DFT results

r2SCAN meta-GGA run on ZrNbAl intermetallic (Pmmm) finished: ΔH_f = -0.35 eV per atom
r2SCAN+rVV10 run on TeO (P1) finished: magnetic moment = 0.00 μB per atom
r2SCAN meta-GGA run on Mg3As2 (P42/nmc) finished: average volume per atom = 23.9 Å^3/atom [measured: Mg3As2 (Pn-3m): volume 22.70 Å³/atom (diffraction)]
r2SCAN meta-GGA run on Y2Cu5Bi intermetallic (Amm2) finished: ΔH_f = -0.39 eV per atom
HSE06 hybrid DFT run on BiRuO4 (C2/c) finished: maximum local magnetic moment = 1.51 μ_B, magnetisation μ_0M = 0.00 T
HSE06 hybrid DFT run on B3P3N8 (Cc), NSP calculation finished: computed smallest direct band-gap energy E_g,dir = 5.09 eV, theoretical density = 3.44 g/cm^3
r2SCAN+rVV10 run on Ga2Sn2O5 (C2/c) finished: magnetic moment = 0.00 μB per atom
HSE06 hybrid DFT run on barium lanthanum vanadium oxide (BaLaV2O6) (P4/nmm) finished: computed smallest direct band-gap energy E_g,dir = 2.07 eV, theoretical density = 6.53 g/cm^3, energy above the convex hull of competing phases = 25 meV/atom
r2SCAN+U run on iron molybdenum oxide (Fe2MoO6) (Pbcn) finished: average volume per atom = 10.5 Å^3/atom
r2SCAN meta-GGA run on CaMn3Ge (Pmma) finished: magnetic moment = 0.00 μB per atom
r2SCAN meta-GGA run on FeMoO4F (C2/c) finished: magnetic moment = 0.00 μB per atom
r2SCAN meta-GGA run on platinum germanide (PtGe3) (Cmce) finished: magnetic moment = 0.00 μB per atom